DFT results

## Mg$_2$BeSe$_3$ (Cc, no. 9)
r²SCAN results
volume per atom: 22.9 Å^3/atom

## TiSi3C4 (Amm2), -2% biaxial strain in the (001) plane
PET-OMat-S (machine-learned potential) results
volume per atom: 11.0 Å^3/atom

## chalcopyrite AgGaTe$_2$
PET-OMAD-S (machine-learned potential) results
volume per atom: 30.0 Å^3/atom
observed: volume 29.51 Å³/atom (diffraction)

## Zn$_2$SiO$_4$-II, at 9 GPa
r2SCAN+D3(BJ)-ATM results
volume per atom: 10.6 Å^3/atom
observed: Zn2SiO4 (R-3) at ambient pressure: volume 12.52 Å³/atom (diffraction)

## Ba$_3$As$_2$Sb (P$\bar{6}$2m, no. 189)
vdW-DF3-opt1 results
volume per atom: 37.1 Å^3/atom

## Au2Ag2In3Sn5 (Fmm2)
GGA-PBEsol results
volume per atom: 24.2 Å^3/atom

## CsTlCu$_2$Br$_3$Cl (P1, no. 1)
r²SCAN results
volume per atom: 34.1 Å^3/atom

## Na$_2$SnTeO$_6$ (R3, no. 146), +2% uniaxial strain along [0001]
r²SCAN results
volume per atom: 13.2 Å^3/atom
observed: unstrained Na2SnTeO6 (P21/c): volume 11.35 Å³/atom (diffraction)

## Nb$_5$Ag (Cmmm, no. 65)
r²SCAN results
volume per atom: 17.8 Å^3/atom

## ordered Hf$_{0.25}$Zr$_{0.75}$B (Cm, no. 8)
GGA-PBEsol results
volume per atom: 13.1 Å^3/atom

## FrCsAg2Te2 (P-3m1)
r2SCAN+SOC results
volume per atom: 38.4 Å^3/atom

## CuSb$_2$ (Pnnm, no. 58)
HSE results
volume per atom: 23.1 Å^3/atom

## dhcp Pd (P6$_3$/mmc, no. 194), -0.8% uniaxial strain along [11-20]
HSE12s results
volume per atom: 15.2 Å^3/atom
observed: unstrained Pd (Fm-3m): volume 14.75 Å³/atom (diffraction)

## KAlSbH (R3m, no. 160), +1% biaxial strain in the (0001) plane
WC results
volume per atom: 26.1 Å^3/atom

## VGa$_2$F$_4$ (I4/mmm, no. 139)
MACE-MPA-0 (machine-learned potential) results
volume per atom: 17.9 Å^3/atom

## filled β-cristobalite-type CsTaN2 (Fd-3m)
r²SCAN results
volume per atom: 21.9 Å^3/atom

## Sr$_3$In$_2$SnGe (Imm2, no. 44)
BLYP results
volume per atom: 34.8 Å^3/atom

## InSnSb (P3m1, no. 156)
LAK results
volume per atom: 33.8 Å^3/atom

## Ta2MoSi2 (P4/mbm)
GGA-PBEsol results
volume per atom: 15.0 Å^3/atom

## LaFe$_2$Si (R$\bar{3}$m, no. 166)
HISS results
remark: doubtful
volume per atom: 20.2 Å^3/atom

## cubic perovskite BaMoO$_3$, +1.2% biaxial strain in the (001) plane
GGA-PBEsol results
volume per atom: 13.1 Å^3/atom

## Y$_3$PtAl$_3$Si$_2$ (P$\bar{6}$2m, no. 189)
WC results
volume per atom: 19.0 Å^3/atom

## V$_2$SiMoC$_4$ (P3m1, no. 156)
PET-OMat-S (machine-learned potential) results
volume per atom: 11.6 Å^3/atom

## PtAg$_3$ (Pm$\bar{3}$m, no. 221), +1% uniaxial strain along [111]
MS-PBEl results
volume per atom: 16.5 Å^3/atom

## ordered La$_2$Se$_{2.5}$S$_{0.5}$ (P$\bar{1}$, no. 2)
GGA-PBEsol results
volume per atom: 32.7 Å^3/atom

## Cs$_2$PbS$_2$O$_8$ (R$\bar{3}$m, no. 166)
r²SCAN results
volume per atom: 16.8 Å^3/atom

## Ca2Pd3Ga (R-3m)
MS-B86bl results
volume per atom: 19.1 Å^3/atom

## NbRhCo4 (F-43m)
MACE-MPA-0 (machine-learned potential) results
volume per atom: 12.5 Å^3/atom

## GaAsSe$_4$ (P$\bar{4}$2c, no. 112)
LDA results
remark: doubtful: it relaxed to a cell whose proportions differ from the given one's by over 8%
volume per atom: 27.6 Å^3/atom

## HfZrAuZn (P4mm, no. 99)
r2SCAN+SOC results
volume per atom: 18.9 Å^3/atom

## AgInGeTe$_2$S$_2$ (C2, no. 5)
PET-OMat-S (machine-learned potential) results
volume per atom: 30.1 Å^3/atom

## CsPbTlCl$_6$ (P312, no. 149)
PET-MAD-S 1.6+D3(BJ) (machine-learned potential) results
volume per atom: 37.2 Å^3/atom